First-principles data

orthorhombic silicon carbide (SiC) [Ama2] by optPBE-vdW → volume 11.5 Å³ per atom [measured: SiC (R3m): volume = 10.36 Å³/atom (diffraction)]
RhPdO$_2$ delafossite, -2% uniaxial strain along [11-20] by DFT (PBEsol) → volume 11.7 Å³ per atom
cubic LiTiPtTl [F$\bar{4}$3m] by PET-OMat-S (machine-learned potential) → volume 16.6 Å³ per atom
orthorhombic In$_3$AlP$_3$As [Amm2], -1.2% biaxial strain in the (010) plane by SCAN+rVV10 → volume 24.2 Å³ per atom
orthorhombic CsRb$_2$AgF$_4$ [Imm2] by DFT (PBEsol) → volume 21.5 Å³ per atom
orthorhombic Ca$_2$Mg$_2$AsS$_2$Cl [Imm2] by DFT (PBEsol) → volume 21.3 Å³ per atom
Hf3ZrN4 [Pmm2] by PET-OMAD-S (machine-learned potential) → volume 11.4 Å³ per atom
trigonal HfSeTe [P3m1], +3% biaxial strain in the (0001) plane by r2SCAN+D3(BJ) → volume 29.3 Å³ per atom
monoclinic Cs$_2$BaCd$_2$Se$_4$ [C2/m] by PET-OMAD-S (machine-learned potential) → volume 34.1 Å³ per atom
tetragonal ZrTaRu$_2$ [P4/mmm] by SevenNet-0 (machine-learned potential) → volume 16.9 Å³ per atom
tetragonal HfZrSiGeO$_8$ [I$\bar{4}$m2] by DFT (PBEsol) → volume 11.3 Å³ per atom
In2MnZnF6 [Fm-3m], -2% biaxial strain in the (110) plane by hybrid DFT (HSE06) → volume 14.6 Å³ per atom